Within PBE, orthorhombic NaTaO$_3$ (Pnma, No. 62) is found to have a volume of 12 Å³/atom. Experimentally, it has a volume of 11.74 Å³/atom (diffraction).

Within PET-OMAD-S+D3(BJ) (machine-learned potential), theta-Al$_2$O$_3$ (C2/m, No. 12) is found to have a volume of 9 Å³/atom. In the lab, Al2O3 (C2/m) shows a volume of 9.37 Å³/atom (diffraction).

B4 MgSe was studied in r2SCAN, where its volume equals 26 Å³/atom.

Within rev-vdW-DF2, monoclinic ordered PdTe$_{0.5}$S$_{1.5}$ (Pc, No. 7) is found to have a volume of 20 Å³/atom.

Within r2SCAN, monoclinic ordered Hf$_{0.5}$Zr$_{0.5}$O$_2$ (P2$_1$, No. 4) is found to have a volume of 12 Å³/atom.

monoclinic ordered Sn$_{0.5}$Si$_{0.5}$O$_2$ (P2, No. 3) was studied in rigid-ion Morse (force field), where its volume equals 16 Å³/atom.

theta-Al2Cu (I4/mcm) was studied in PBE, where its volume equals 15 Å³/atom. Measurements on Al2Cu (I4/mcm) find a volume of 14.96 Å³/atom (diffraction).

Within PET-OMat-S (machine-learned potential), rhombohedral CoAg (R-3m, No. 166) is found to have a volume of 15 Å³/atom.

monoclinic Sr$_2$Pd$_2$In (C2/c, No. 15) was studied in LDA, where its volume equals 24 Å³/atom. In the lab, it shows a volume of 25.54 Å³/atom (diffraction).

Within LDA, PbZrS3 (Pnma) is found to have a volume of 22 Å³/atom. In experiments on it, the volume is 23.63 Å³/atom (diffraction).

rhombohedral GaYO$_3$ (R-3c, No. 167) was studied in PBE, where its volume equals 11 Å³/atom.

Within PBE, MnP-type NiSi (Pnma) is found to have a volume of 12 Å³/atom. Experiment gives it a volume of 12.10 Å³/atom (diffraction).

Within PBE+D3(BJ), trigonal ordered Al$_{0.5}$Ga$_{0.5}$Te$_{0.5}$Se$_{0.5}$ (P3m1, No. 156) is found to have a volume of 27 Å³/atom.

Within PBEsol, tetragonal IrRh$_2$Sn (I4/mmm, No. 139) is found to have a volume of 15 Å³/atom.

monoclinic Rh$_3$Co$_2$Al$_5$ (C2/m, No. 12) was studied in SevenNet-0 (machine-learned potential), where its volume equals 13 Å³/atom.

Within MACE-MPA-0 (machine-learned potential), cubic Si$_4$Ge$_3$C (P-43m, No. 215) is found to have a volume of 18 Å³/atom.